GaAl2BAs4 [R3m, No. 160], neutral Al vacancy (site 1 of 2), 32-atom cell; PBEsol+D3 (remark: doubtful); net μ_spin per cell 0.991 μ_B
RhPd4 [C2/m, No. 12]; hybrid DFT (HSE06); calculated band gap Eg 0.00 eV
AgCu [R-3m, No. 166]; DFT (PBEsol); density of electronic states g(E) within roughly 0.4 eV on either side of the Fermi level 0.283 states/eV per atom
Fe3Ir [Pmmn], (100) surface, 8.0 Å film; DFT (r2SCAN) (remark: doubtful); work function Φ 4.98 eV
Sr3SiO5 [P4/ncc], Bi substituting for Sr (6-fold site), 1 in 12; DFT (r2SCAN); ΔE_sub 5.91 eV
CoS2O6F2 [P-3, No. 147]; HISS; magnetic moment per atom 0.27 μB/atom
Mo2SnS6 [P3m1, No. 156], Fe atom occupying a Mo lattice site (site 1 of 2), 1 in 8; vdW-DF2 (remark: doubtful: the moment doesn't fit the electron count, so bands are partly filled on this k-mesh); calculated ε(lowest unoccupied) − ε(highest occupied) 0.000 eV
Fr2PtI6, thin (111)-oriented layer, about 13 Å thick (on the ordered crystal's own axes), with Rb for the outermost Fr; hybrid DFT (HSE06); calculated band gap Eg 1.56 eV
RbKPdC2 [P3m1, No. 156], B atom occupying a C lattice site (site 2 of 2), 1 in 12; r2SCAN+D3(BJ) (remark: doubtful); net μ_spin per cell 1 μ_B; maximum local spin moment 0.244 μ_B
YbRh2Si2 [I4/mmm, No. 139]; DFT (r2SCAN); a 4.042 Å [experimental value: a = 4.01, c = 9.841 Å]
LiYbCu2P2 [P-3m1, No. 164], neutral antisite P on the Cu sublattice, 24-atom cell; BEEF-vdW; density of electronic states g(E) within roughly 0.4 eV on either side of the Fermi level 0.189 states/eV per atom
GaAl2As3(110) surface [Cmc21, No. 36], 12.0 Å film; HSEsol; calculated lowest direct band-gap energy E_dir 2.214 eV
Y4IrAg3(110) surface [P4/mmm, No. 123], 4.9 Å film; DFT (r2SCAN); density of electronic states g(E) within roughly 0.2 eV on either side of the Fermi level 0.766 states/eV per atom
RuFeIr6 [P4/mmm], Os substituting for Ru, 1 in 4; DFT (PBEsol); density of electronic states g(E) within roughly 0.4 eV on either side of the Fermi level 0.989 states/eV per atom; net μ_spin per cell 0.000 μ_B; maximum local spin moment 2.280 μ_B
Sn5BiSe6 [C2/m], (010) surface, 18.6 Å film; DFT (LDA); work function Φ 4.14 eV
Ta(311) surface [Im-3m, No. 229], 6.4 Å film; DFT (r2SCAN); density of electronic states g(E) within roughly 0.2 eV on either side of the Fermi level 1.174 states/eV per atom
orthorhombic Cr2B(010) surface, 3.6 Å film; r2SCAN+rVV10; work function Φ 4.19 eV [experimental value: Cr2B (Fddd): work function 2.46 eV (extrapolated to 0 K from linear high-temperature dependence)]
CsRb3Cd2Sn2 [Pm], neutral Cs-on-Rb antisite (site 1 of 3), 32-atom cell, from the pure elements; r2SCAN+D3(BJ)-ATM; formation enthalpy -0.01 eV
Sc2GeO5 [C2/c]; DFT (r2SCAN); volume per atom 12.7 Å^3/atom [experimental value: volume 12.69 Å³/atom (diffraction)]
WMo2VTe8 [P3m1, No. 156], neutral Mo vacancy (site 1 of 2), 36-atom cell; BEEF-vdW; maximum local spin moment 1.003 μ_B
FeSi-type RuSi [P213, No. 198]; hybrid DFT (HSE06); calculated largest eigenvalue gap in the neighborhood of the Fermi level 0.779 eV; calculated ε(lowest unoccupied) − ε(highest occupied) 0.779 eV [experimental value: band gap 0.31 eV (activated resistivity)]
Pu2TaRh9 [P-3m1, No. 164]; PET-OMat-S (machine-learned potential); E_f -0.33 eV per atom
Sc6Te3S2 [C2, No. 5]; r2SCAN+SOC; E_f -1.40 eV per atom
PtSn2V2Se10 [Cm, No. 8]; rVV10 (remark: doubtful); volume per atom 23.9 Å^3/atom